Calculated properties

Compound; Symmetry; System; Method; Remark; Result; experiment
ZrRhGa; P63/mmc; -; r2SCAN meta-GGA; -; "DOS near E_F (about ±0.2 eV) 0.641 states/eV per atom; G_VRH 45.10 GPa; E_VRH 122.6 GPa; E − E(P-62m) 75.88 meV/atom; ν (Hill average) 0.360; v_L (polycrystal) 4.818 km/s"; -
TaTi2Cr4Mo; Pmmm; -; optB86b-vdW; doubtful: it includes the strain energy of another functional's geometry; E_f 0.10 eV/atom; -
SiGe2P4; P21/m; -; r2SCAN meta-GGA; -; "volumetric mass density 3.091 g/cc; mean nearest-neighbour distance 2.278 angstrom; cell parameter a 9.854 angstrom; cell length b 3.741 angstrom; length of lattice vector c 9.923 angstrom; lattice angle β of the conventional cell 119.2 degrees"; -
ZrPt6Al; P4/mmm; -; HSE06 hybrid DFT; -; E_f -1.05 eV/atom; -
CoNiAgCu; Pmm2; -; DFT-LDA; -; cell volume per atom 11.8 A^3/atom; -
SnGaSiN3; Cc; -; HSE06 hybrid DFT; -; "threshold energy for strong absorption (10 per micrometer) 3.066 eV; R(589 nm) 22.02 %; refractive index at 589 nm 2.769; optical extinction coefficient at a wavelength of 589 nm 0.000; refractive index at 193 nm 2.331; optical extinction coefficient at a wavelength of 193 nm 1.529"; -
Sc2NbB6; P6/mmm; [11-20]–[1-100] shear strain: +3.6%; r2SCAN meta-GGA; -; "mean nearest-neighbour distance 2.001 angstrom; d_min(B–first shell) 1.758 angstrom; longest B bond length in the first coordination shell 1.865 angstrom"; -
AgAl3; P63/mmc; at the lattice parameters of RuAl3; WC; -; DOS near E_F (about ±0.2 eV) 0.440 states/eV per atom; -
Al5P2AsSb2; Imm2; at 6 GPa; DFT (PBEsol); doubtful; average electron effective mass 0.44 m_e; -
Ta3Co4Ge2Si2; Immm; -; HISS; -; DOS near E_F (about ±0.4 eV) 0.264 states/eV per atom; -
TiSi4C5; R3m; +2% uniaxial strain parallel to [1-100]; mBJ; -; theoretical smallest valence-to-conduction band gap at the same k-point 1.589 eV; -
C14H4S12; P21; -0.8% uniaxial strain parallel to [100]; rVV10; doubtful: the cell isn't fully relaxed; cell volume per atom 15.7 A^3/atom; unstrained C14H4S12 (P21): volume 16.21 Å³/atom (210 K, diffraction)
NaAgMnTe2; Cm; at 0.5 GPa; DFT (PBEsol); -; cell volume per atom 25.7 A^3/atom; -
Li2CdSiSe4; Pmn21; -; MACE-MPA-0+D3(BJ) (machine-learned potential); without LO-TO splitting; highest phonon wavenumber at q = 0 (without LO–TO splitting) 429 cm^-1; -
W2CoNiAl4; P4/mmm; -; WC; -; theoretical energy gap 0.00 eV; -
GdSH; P4/nmm; -; MACE-MPA-0 (machine-learned potential); -; cell volume per atom 16.2 A^3/atom; -